DFT results

When monoclinic SnGe2SiSe8 (P2) is calculated with PET-OMat-S (machine-learned potential), the cell volume per atom is 30.6 Å3/atom. We ran PBEsol on Ir_{Mn} (next to 8 Mn) in D03 Mn3Si (16.7% Ir doping) and found that its average of the 8 shortest interatomic distances from the doping site is 2.556 Å and its ΔV/V (per-atom volumes) is 5.926 %. When spinel Sc2MgSe4 is calculated with PET-MAD-S 1.6 (machine-learned potential), the cell volume per atom is 24.9 Å3/atom. When a tetragonal ordered Ta0.8Nb0.2(001) slab (I4/m) (11.5-Å-thick slab) is calculated with LDA, the electronic DOS in a window of about ±0.2 eV centered on the Fermi energy is 1.124 states/eV per atom. We ran PET-MAD-S 1.6+D3(BJ) (machine-learned potential) on a two-dimensional structure of rhombohedral GaSF (R3m) (4-layer-thick film) and found that its cleavage energy is 0.86 J m⁻². When B_{C} in tetragonal CoLa2MgC (P4/mmm) (1/6 substitution) is calculated with PBEsol, the ΔE_sub is 0.52 eV. When Li_{Ti} (12-fold site) in tetragonal Ti5Se4 (I4/m) (6.67% Li doping) is calculated with HSE06, the electronic DOS in a window of about ±0.4 eV centered on the Fermi energy is 0.454 states/eV per atom. When Li substituting for Ti in TiCr2 (Fd-3m) (1 in 8) is calculated with PBEsol, the ΔE_sub is 2.98 eV. When a tetragonal AgSc4Mg(101) slab (P4/mmm) (12.6-Å-thick slab) is calculated with HSE06, the electronic DOS in a window of about ±0.2 eV centered on the Fermi energy is 1.025 states/eV per atom. We ran EV93 on a rhombohedral Bi2AuSb(10-10) slab (R-3m) (6.2-Å-thick slab) and found that its calculated energy band gap is 0.00 eV. We ran PBEsol on hexagonal CaO (P6_3/mmc) and found that its cell volume per atom is 16.1 Å3/atom. Experiment gives CaO (Fm-3m) a volume of 13.91 Å³/atom (diffraction). We ran PBEsol on P_{Zn} in tetragonal spinel V2ZnO4 (1/4 substitution) (remark: not the ground state) and found that its electronic DOS in a window of about ±0.4 eV centered on the Fermi energy is 0.435 states/eV per atom, its spin polarisation of the electronic states near the Fermi level is 52.86 %, its total magnetic moment per cell is 9.304 μB and its largest single-site spin moment (m_max) is 1.749 μB.